{"compound": "TaV2", "space_group": "Cmmm", "method": "SevenNet-l3i5 (machine-learned potential)", "mean atomic volume [Å³ per atom]": 15.1, "observed": "TaV2 (Fd-3m): volume 15.29 Å³/atom (diffraction)"}
{"compound": "MgZnSeTe", "space_group": "R3m", "method": "AM05", "mean atomic volume [Å³ per atom]": 28.2}
{"compound": "hexagonal NbMoN2 (niobium molybdenum nitride)", "space_group": "P-6m2, no. 187", "method": "optB88-vdW", "mean atomic volume [Å³ per atom]": 10.7}
{"compound": "Ir2CuAl4", "space_group": "R-3m", "system": "+0.5% biaxial strain in the (0001) plane", "method": "r²SCAN", "mean atomic volume [Å³ per atom]": 14.7}
{"compound": "MoRh2Al3", "space_group": "P4/mmm", "method": "PET-OMat-S (machine-learned potential)", "mean atomic volume [Å³ per atom]": 14.1}
{"compound": "monoclinic PtV2S6 (platinum vanadium sulfide)", "space_group": "C2/m, no. 12", "method": "rVV10", "mean atomic volume [Å³ per atom]": 18.2}
{"compound": "monoclinic In5GaN5As", "space_group": "Cm, no. 8", "system": "biaxially strained by -1% in the (001) plane", "method": "r²SCAN", "mean atomic volume [Å³ per atom]": 16.4}
{"compound": "Ag2ZnSnS4", "space_group": "I-42m", "system": "at 1.5 GPa", "method": "vdW-DF2", "mean atomic volume [Å³ per atom]": 24.8}
{"compound": "NiTi", "space_group": "P-3", "system": "-1% uniaxial strain along [0001]", "method": "r²SCAN", "mean atomic volume [Å³ per atom]": 13.3, "observed": "unstrained NiTi (P-3): volume 13.66 Å³/atom (diffraction)"}
{"compound": "orthorhombic LuPdAl intermetallic", "space_group": "Pnma, no. 62", "system": "-3% strain applied along the [001] axis", "method": "r²SCAN", "mean atomic volume [Å³ per atom]": 18.7}
{"compound": "monoclinic Fe2TeSeS2", "space_group": "Pm, no. 6", "system": "P = 4 GPa", "method": "GGA-PBEsol", "mean atomic volume [Å³ per atom]": 15.4}
{"compound": "orthorhombic Nb2RuIrO8 (niobium ruthenium iridium oxide)", "space_group": "Imm2, no. 44", "method": "r²SCAN", "mean atomic volume [Å³ per atom]": 11.3}